Q: What does r2SCAN+SOC give for the point defect Nᵢ⁰ in HfTa₅W₆ in C2/m (24-atom cell, from the pure elements) (remark: doubtful: it includes the strain energy of another functional's geometry)?
A: The energy of formation is -2.31 eV.

Q: What does MACE-MPA-0+D3(BJ) (machine-learned potential) give for alpha-uranium trioxide in P-3m1?
A: The cell volume per atom is 13.1 Å³ per atom.
Measurements on UO3 (Pm-3m) find a volume of 18.06 Å³/atom (diffraction).